Simulation summary

BEEF-vdW gives tetragonal La4Ag3Au in P4/mmm, #123 (P = 2 GPa) an atomic volume of 27.5 Å³ per atom.

PET-OMAD-S (machine-learned potential) gives BiInSb2Te6 in C2 (C2 order with 58% unlike pairs) a bulk elastic modulus of 47 GPa.

r2SCAN gives monoclinic In5BAs6 in Pm, #6 ((001) in-plane biaxial strain of -1%) a strain energy of 2.149 meV atom⁻¹ and a mean in-plane normal stress in the tension-positive convention of -1.309 GPa.

When unstrained MnPd (P4/mmm) is measured, a = 2.877, c = 3.585 Å (diffraction). PBEsol predicts that tetragonal MnPd in P4/mmm, #123 ([001] axis strained uniaxially by +0.75%) has a lattice parameter along the a axis of 2.774 angstrom, a unit cell dimension c of 3.648 angstrom, a ρ of 9.548 g/cm3, a mean nearest-neighbor separation of 2.678 angstrom, a shortest Mn–neighbor distance in the first coordination shell of 2.678 angstrom and a longest Mn bond length in the first coordination shell of 2.774 angstrom.

As measured, TiSe2 (P-3m1) has a volume of 21.60 Å³/atom (diffraction). LDA gives TiSe2 in R3m an atomic volume of 20.5 Å³ per atom.

r2SCAN gives tetragonal Zn5CrNi2O8 in P4/mmm, #123 a magnetic moment of 0.45 μB/atom.

r2SCAN gives orthorhombic ZrPd6Ga in Amm2, #38 ((001) in-plane biaxial strain of +0.5%) a lattice parameter along the a axis of 7.888 angstrom, a cell parameter along the b axis of 5.630 angstrom, a unit cell dimension c of 16.70 angstrom, a ρ of 10.74 g/cm3, a mean nearest-neighbor separation of 2.744 angstrom and a shortest Pd–neighbor distance in the first coordination shell of 2.658 angstrom.

r²SCAN+D3(BJ) gives β-acetonitrile (C2H3N) in Cmc21 (remark: doubtful) a hole eff. mass (directional harmonic avg.) of 1.841 m0.